First-principles data

| Compound | Space group | Functional | Compression modulus [GPa] | experiment |
|---|---|---|---|---|
| Ca$_{5}$Al$_{4}$ | C2/m, no. 12 | DFT-r2SCAN | 34 | - |
| BeZnSn2As4 | I-42m | DFT-r2SCAN | 66 | - |
| La2AuGa10 | I4/mmm | DFT-r2SCAN | 79 | - |
| K$_{2}$Pd(OH)$_{6}$ | R-3, no. 148 | DFT-r2SCAN | 39 | - |
| Ba6Sn2NF | Fm-3m | r2SCAN+rVV10 | 37 | - |
| AsS | Pbcn, no. 60 | r2SCAN+rVV10 | 24 | AsS (P21/c): bulk modulus = 8.1 GPa (energy-dispersive X-ray diffraction) |
| Y$_{3}$Rh$_{2}$In$_{4}$ | P-6, no. 174 | DFT-r2SCAN | 89 | - |
| Mg2ZnInGa | P21/m | DFT-r2SCAN | 52 | - |
| CuNiF$_{4}$ | P2$_{1}$/c, no. 14 | r2SCAN+U | 114 | - |
| ordered Sr$_{0.8}$Ca$_{0.2}$Se | I4/mmm, no. 139 | r2SCAN+rVV10 | 48 | - |
| Zr$_{3}$Ru$_{2}$Cu | P4/mmm, no. 123 | DFT-r2SCAN | 165 | - |
| YTiPd$_{6}$ | P4/mmm, no. 123 | DFT-r2SCAN | 162 | - |
| Ca$_{2}$VO$_{3}$ | Immm, no. 71 | r2SCAN+U | 134 | - |
| SrGeV$_{2}$O$_{8}$ | C2/m, no. 12 | DFT-r2SCAN | 67 | - |
| C$_{11}$H$_{9}$ClN$_{2}$ | P-1, no. 2 | r2SCAN+rVV10 | 12 | - |
| Ca3TaNb3N8 | R-3m | DFT-r2SCAN | 185 | - |